{"compound": "Li8SnO6 (octalithium stannate)", "space_group": "R-3, rhombohedral", "method": "HSE06 hybrid DFT", "volume [Å3/atom]": 8.6, "measured": "volume 8.77 Å³/atom (diffraction)"}
{"compound": "Mg3V2O8 (magnesium orthovanadate)", "space_group": "Cmce, orthorhombic", "method": "an optimally tuned hybrid", "calculated bandgap [eV]": 5.82, "measured": "optical gap 3.85 eV (fundamental absorption boundary, optical absorption)"}
{"compound": "Rh2Si", "space_group": "Pnma, orthorhombic", "method": "r2SCAN meta-GGA", "heat of formation [eV per atom]": -0.75}
{"compound": "Re24Ti5", "space_group": "I-43m, cubic", "method": "r2SCAN meta-GGA", "bulk elastic modulus [GPa]": 330}
{"compound": "Ba9Y2Si6O24", "space_group": "R-3", "method": "an estimate of Ce³⁺'s light (r2SCAN+U ΔSCF and a learned potential's force constants, scaled to measurement)", "predicted energy of the 5d–4f luminescence of Ce³⁺ [eV]": 3.01}
{"compound": "Cu2Se4TiZn", "space_group": "Pmn21, orthorhombic", "system": "neutral Cu vacancy", "method": "r2SCAN meta-GGA", "net magnetic moment of the vacancy supercell relative to the pristine supercell [Bohr magnetons]": 0.00}
{"compound": "4H-tin disulfide", "space_group": "P63mc, hexagonal", "method": "r2SCAN+rVV10", "modulus of rigidity (G) [GPa]": 23, "elastic modulus (E) [GPa]": 57}
{"compound": "scheelite-type sodium perrhenate", "method": "r2SCAN meta-GGA", "modulus of rigidity (G) [GPa]": 16, "elastic modulus (E) [GPa]": 41}
{"compound": "BaMg2", "space_group": "P63/mmc", "system": "interstitial H", "method": "r2SCAN meta-GGA", "H binding energy (one added atom) [eV]": 0.39, "relaxation volume of one H interstitial [Å³]": 0.6, "change in total magnetic moment of the cell on adding one H atom [Bohr magnetons]": 0.00}
{"compound": "NbSSe", "space_group": "Pnma, orthorhombic", "method": "r2SCAN+rVV10", "remark": "the magnetic order is undecided", "net magnetic moment μ [μB per atom]": 0.29}
{"compound": "Ga3SiY3", "space_group": "Imm2, orthorhombic", "method": "r2SCAN meta-GGA", "heat of formation [eV per atom]": -0.79}
{"compound": "PdSO4", "space_group": "C2/c", "method": "DD-r2SCANH with spin-orbit coupling", "calculated bandgap [eV]": 4.33}
{"compound": "Li24RuNb7O28", "space_group": "P1", "method": "r2SCAN meta-GGA", "remark": "the magnetic order is undecided", "largest local moment [Bohr magnetons]": 0.21, "magnetic polarization J [T]": 0.02, "lowest energy among non-FM spin configurations, referenced to FM [meV per magnetic atom]": 0.0}
{"compound": "EuI3 (europium(III) iodide)", "space_group": "Cmcm, orthorhombic", "method": "r2SCAN+rVV10", "E_exf [meV Å⁻²]": 14.6, "exfoliation energy excluding the vdW contribution [meV Å⁻²]": 2.81}
{"compound": "Hf2Te3", "space_group": "R-3, rhombohedral", "system": "face: (0 0 1), rich: Te", "method": "r2SCAN meta-GGA", "γ_(001) (most stable termination, Te-rich limit) [J/m2]": 0.01, "work function of the most stable (001) termination in the Te-rich limit [eV]": 4.63}
{"compound": "CdO4Zn3", "space_group": "Pmn21, orthorhombic", "system": "ion: Cu, by: interstitial, directions: 1", "method": "a search for hops corrected in HSE06 (with a learned potential, which alone relaxed some or all structures)", "lowest barrier to long-range interstitial Cu migration with the HSE06 hybrid functional [eV]": 0.538}